DFT results

| crystal | symmetry | case | method | remark | result | measured |
|---|---|---|---|---|---|---|
| Ca4Nb2O9 | P63/m | - | DFT (PBEsol) | - | minimum optical phonon frequency ω_min at the Γ point (imaginary modes negative) -78.76 1/cm; orientationally averaged electronic relative permittivity εr,∞ 3.931; isotropically averaged refractive index n(λ → ∞) 1.983; optical birefringence (extraordinary minus ordinary) -0.145 | - |
| ordered Sr0.5Ca0.5CuGa | P-3m1 | - | MACE-MPA-0 (machine-learned potential) | - | c44 24.85 GPa; Voigt-Reuss-Hill Poisson ratio ν_VRH 0.276; longitudinal acoustic velocity (polycrystalline average) 3.710 km s⁻¹; transverse wave speed cT in a polycrystalline solid 2.063 km s⁻¹; Debye temperature ΘD from the average sound velocity 242.6 K | - |
| Mo2Si | I4/mcm | - | DFT (PBEsol) | - | volume per atom 14.2 A^3/atom | - |
| K2LuInO4 | P2/m | - | DFT (r2SCAN) | - | E_f -2.40 eV atom⁻¹ | - |
| RbYRuH6 | F-43m | on the lattice of KYRuH6 | DFT (PBEsol) | without LO-TO splitting | highest Γ-point phonon frequency 1781 1/cm | - |
| BAl2P2As | I-4m2 | - | DFT (r2SCAN) | - | conduction-band effective mass 0.34 m0 | - |
| CdSn2Se2Te | P3m1 | -3% (0001) biaxial strain | DFT (r2SCAN) | without LO-TO splitting | highest Γ-point phonon frequency 157 1/cm | - |
| Ta3Cu2 | I4/mmm | - | DFT (PBEsol) | - | DOS near EF (about ±0.2 eV) 0.565 states/eV per atom; polycrystalline shear modulus in the Voigt-Reuss-Hill approximation 72.54 GPa; polycrystalline Young's modulus (Hill) 193.9 GPa; c11 255.8 GPa; c12 181.0 GPa; c13 148.7 GPa | - |
| GaBrI2 | Cm | in the AlBrI2 lattice | RS-DDH | - | calculated VBM–CBM gap 3.63 eV | - |
| TaFeRh2 | P4/mmm | in the TaRuRh2 lattice | PBEsol+DMFT | - | largest screened d-shell local moment in the paramagnetic phase 1.465 μ_B; largest instantaneous d-electron local moment 2.201 μ_B; quasiparticle mass renormalization 2.741 | - |
| CuAlI4 | I-4 | - | DFT (r2SCAN) | - | maximum phonon frequency at Γ (simulation cell) 341.0 1/cm | - |
| Cs2Rb2OI2 | I4/mmm | - | DFT (PBEsol) | - | c44 1.61 GPa; maximum phonon frequency at Γ (simulation cell) 240.0 1/cm; Voigt-Reuss-Hill Poisson ratio ν_VRH 0.322; longitudinal acoustic velocity (polycrystalline average) 2.107 km s⁻¹; transverse wave speed cT in a polycrystalline solid 1.079 km s⁻¹; Debye temperature ΘD from the average sound velocity 103.8 K | - |
| VNi2 | Cmcm | - | MACE-MPA-0 (machine-learned potential) | - | polycrystalline shear modulus in the Voigt-Reuss-Hill approximation 74.94 GPa; polycrystalline Young's modulus (Hill) 199.3 GPa; maximum phonon frequency at Γ (simulation cell) 234.0 1/cm; Voigt-Reuss-Hill Poisson ratio ν_VRH 0.330; longitudinal acoustic velocity (polycrystalline average) 6.063 km s⁻¹; transverse wave speed cT in a polycrystalline solid 3.054 km s⁻¹ | - |
| ordered Hf0.5Zr0.5S1.5Te0.5 | P3m1 | - | rVV10 | - | volume per atom 24.9 A^3/atom | - |
| NbAg5 | P4/mmm | - | MACE-MPA-0 (machine-learned potential) | without LO-TO splitting | highest Γ-point phonon frequency 157 1/cm | - |
| NaScIn2Cl6 | R3 | - | hybrid DFT (HSE06) | doubtful | directionally averaged hole effective mass (harmonic mean) 1.570 m0 | - |
| ZnSnP2 | P-4m2 | +0.8% (001) biaxial strain | SCAN | - | E_strain 0.955 meV per atom; ⟨σ∥⟩ (tension positive) 0.908 GPa | - |
| BaZnIn2Ge | Imm2 | - | DFT (r2SCAN) | - | calculated VBM–CBM gap 0.00 eV | - |
| ScPt2Cu | I4/mmm | - | SevenNet-0 (machine-learned potential) | - | bulk modulus B0 171 GPa | - |
| NaCd2AlSe3S | Cm | - | hybrid DFT (HSE06) | - | volume per atom 26.8 A^3/atom | - |
| Hf6W3Pd2Au | Cmmm | - | r2SCAN+D3(BJ) | - | volume per atom 18.1 A^3/atom | - |
| Mg2FeH6 | Fm-3m | pressurized to 5 GPa | DFT (PBEsol) | - | volume per atom 6.7 A^3/atom | Mg2FeH6 (Fm-3m) at ambient pressure: volume 7.38 Å³/atom (diffraction) |
| ScCl3 | R-3 | - | r2SCAN+D3(BJ) | - | volume per atom 25.7 A^3/atom | volume 26.11 Å³/atom (293 K, diffraction) |
| LaNbS4 | P2/c | - | DFT (r2SCAN) | - | minimum optical phonon frequency ω_min at the Γ point (imaginary modes negative) 70.04 1/cm | - |
| SiO2 | P21 | at 8 GPa | DFT (PBEsol) | - | static k value 4.7 | SiO2 (amorphous, silica glass) at ambient pressure: static permittivity 3.8 (298 K) |
| CdSiAs2 | P-4m2 | - | DFT (r2SCAN) | - | ρ 5.006 g/cm3; ⟨dNN⟩ 2.457 angstrom; cell parameter a 3.957 angstrom; unit-cell parameter c 6.150 angstrom; mean Si-site bond distance (CN = 4) 2.405 angstrom | CdSiAs2 (chalcopyrite, I-42d): density 5.12 g/cm³ (from lattice constants) |
| Li3NbTe4 | P-43m | - | DFT (PBEsol) | - | calculated VBM–CBM gap 1.43 eV | - |
| Nb3CuAu2Zn6 | Cmmm | - | DFT (r2SCAN) | - | volume per atom 15.3 A^3/atom | - |
| TlHPbF6 | P1 | - | SevenNet-0 (machine-learned potential) | - | volume per atom 17.6 A^3/atom | - |
| CGe5 | P3m1 | - | PET-OMat-S (machine-learned potential) | - | volume per atom 19.9 A^3/atom | - |
| Cr2Fe | Cmcm | - | DFT (PBEsol) | - | DOS near EF (about ±0.2 eV) 1.279 states/eV per atom; near-EF spin polarization 36.37 %; polycrystalline shear modulus in the Voigt-Reuss-Hill approximation 100.8 GPa; polycrystalline Young's modulus (Hill) 266.4 GPa; max. atomic spin moment ms 1.419 μ_B; Voigt-Reuss-Hill Poisson ratio ν_VRH 0.322 | - |
| Ca2AgCuS4 | C2/m | - | r2SCAN0+SOC | - | calculated VBM–CBM gap 1.43 eV | - |